Computed values

Q: What does PET-MAD-S 1.6 (machine-learned potential) give for C54 TiSi2 (Fddd) (12 GPa)?
A: The lowest ω_opt(Γ) (< 0 if imaginary) is 207.2 1/cm.

Q: What does WC give for KLaSn2O6 (P4/mmm)?
A: The calculated VBM–CBM gap is 1.1 eV.

Q: What does PBE give for Mg4SSe2Te (Pmm2)?
A: The calculated minimum direct energy gap is 2.039 eV.

Q: What does PBEsol give for perovskite KMgF3 (Pm-3m)?
A: The calculated VBM–CBM gap is 7.1 eV.

Q: What does TPSS give for Pb2SnHfO6 (P4/mmm) (in the unit cell of Pb2SnTiO6)?
A: The calculated VBM–CBM gap is 2.6 eV.

Q: What does PBE give for CaRh2O4 (Fd-3m)?
A: The conduction-band effective mass is 1.02 m_0.

Q: What does LDA give for SbB7N8 (Amm2) (remark: doubtful)?
A: The density of states N(E) averaged over approximately EF ± 0.4 eV is 0.165 states/eV per atom.

Q: What does B3LYP give for ordered Sn0.5Ge0.5Te (R-3m)?
A: The calculated minimum direct energy gap is 0.842 eV.

Task: estimate the PBE result for W2Si (Ibam).
Answer: average volume per atom 15 Å3/atom

Task: estimate the PET-OMat-S (machine-learned potential) result for AsSb (P4/mmm).
Answer: lowest ω_opt(Γ) (< 0 if imaginary) 42.34 1/cm

Q: What does vdW-DF-cx give for SnO2 (P42/nmc) (remark: doubtful: the cell is unstable against strain in DFT)?
A: The elastic stiffness constant C44 is 6.19 GPa and the Voigt-Reuss-Hill Poisson ratio ν_VRH is 0.405.
As measured, SnO2 (P42/mnm) has a Poisson's ratio of 0.291 (polycrystal, 293 K).

Task: estimate the PBEsol result for a sheet of BiSbSTe2 (biaxial in-plane strain ε = +4.5%) (remark: doubtful).
Answer: ionization energy 5.4 eV

Task: estimate the PBEsol result for a sheet of ordered W0.5Mo0.5S1.25Se0.75 (remark: doubtful).
Answer: conduction band minimum below the vacuum level 3.6 eV

Task: estimate the LDA result for MoSi2-type Au2Al (I4/mmm).
Answer: density of states N(E) averaged over approximately EF ± 0.2 eV 0.239 states/eV per atom and mean magnitude of the group velocity on the Fermi surface 11.57 10⁵ m/s

Q: What does PBEsol give for CuAl2O4 spinel?
A: The crystal density is 4.572 g cm⁻³, the ⟨dNN⟩ is 1.917 Å, the unit-cell parameter a is 8.079 Å and the mean distance between the aluminum site and the 6 closest atoms is 1.913 Å.
As measured, it has a density of 4.6 g/cm³ (spinel, X-ray density) and a = 8.09 Å (H1_1 (spinel type), diffraction).

Q: What does PBEsol give for La2PtAu (Amm2)?
A: The largest Pt–ligand distance in the first coordination shell is 3.235 Å.

Task: estimate the SevenNet-l3i5 (machine-learned potential) result for GeSi4C5 (I-4).
Answer: heat of formation -0.1 eV/atom

Task: estimate the AM05 result for CoCu (R-3m).
Answer: density of states N(E) averaged over approximately EF ± 0.2 eV 1.000 states/eV per atom, mean magnitude of the group velocity on the Fermi surface 3.409 10⁵ m/s, degree of spin polarisation around EF -64.94 % and maximum local spin moment 1.576 μB

Q: What does RPBE give for rock-salt HfN (Fm-3m)?
A: The average volume per atom is 12 Å3/atom.
Experimentally, it has a volume of 11.53 Å³/atom (diffraction).

Task: estimate the PBEsol result for Rb2AgSbCl6 (Fm-3m) (-1.2% isotropic strain within the (111) plane).
Answer: calculated minimum direct energy gap 2.211 eV

Q: What does r2SCAN give for ordered AlAs0.25Sb0.75 (Cmmm) (6 GPa)?
A: The average volume per atom is 19 Å3/atom.

Q: What does LDA give for HfZrNbN3 (Imm2) (-2% uniaxial deformation along [100])?
A: The density of states N(E) averaged over approximately EF ± 0.2 eV is 0.327 states/eV per atom.

Q: What does r2SCAN give for Rb2PtI6 (Fm-3m) (+1.5% biaxial strain in the (001) plane)?
A: The calculated VBM–CBM gap is 0.6 eV.
In experiments on unstrained Rb2PtI6 (Fm-3m), the optical gap is 1.33 eV (powder).

Task: estimate the PBEsol result for SnGeSi4 (C2221).
Answer: hole conductivity effective mass (directional harmonic mean) 0.159 m_0 and total energy with respect to the Imm2-ordered phase -8.521 meV per atom

Q: What does SevenNet-l3i5 (machine-learned potential) give for ordered Ti0.75Zr0.25O2 (Amm2)?
A: The average volume per atom is 13 Å3/atom.

Q: What does PET-OMat-S (machine-learned potential) give for Ta2O5 (Pmm2)?
A: The average volume per atom is 13 Å3/atom.
In the lab, Ta2O5 (Pmmm) shows a volume of 12.73 Å³/atom (diffraction).

Q: What does r2SCAN give for Ta3TiSi8 (C222) (+1.2% uniaxial deformation along [010])?
A: The density of states N(E) averaged over approximately EF ± 0.4 eV is 0.285 states/eV per atom, the E_strained − E_unstrained is 1.834 meV per atom and the longitudinal stress in uniaxial tension (+) or compression (−) is 3.536 GPa.

Task: estimate the PBEsol result for Fe7Co5Ni2 (P2/m).
Answer: unit-cell parameter a 6.369 Å, cell length b 2.798 Å, c-axis length 8.657 Å, crystal density 8.691 g cm⁻³, ⟨dNN⟩ 2.408 Å and β angle of the conventional unit cell 95.95 deg

Task: estimate the PBEsol result for ordered Sn0.25Ge0.75 (P-3m1) (+0.8% isotropic strain within the (0001) plane).
Answer: unit-cell parameter a 4.195 Å, c-axis length 13.65 Å, crystal density 5.373 g cm⁻³, ⟨dNN⟩ 2.506 Å, smallest first-neighbour distance of germanium 2.460 Å and largest Ge–ligand distance in the first coordination shell 2.604 Å

Task: estimate the r2SCAN result for Lu3NbO7 (Cmmm) (remark: doubtful).
Answer: conduction-band effective mass 0.92 m_0

Task: estimate the PBE+rVV10L result for antifluorite Mg2Ge (Fm-3m) (remark: without LO-TO splitting).
Answer: highest Γ-point phonon frequency 249 1/cm

Q: What does MACE-MPA-0 (machine-learned potential) give for AlPb2NbO6 (Pmm2) (remark: without LO-TO splitting)?
A: The highest Γ-point phonon frequency is 651 1/cm.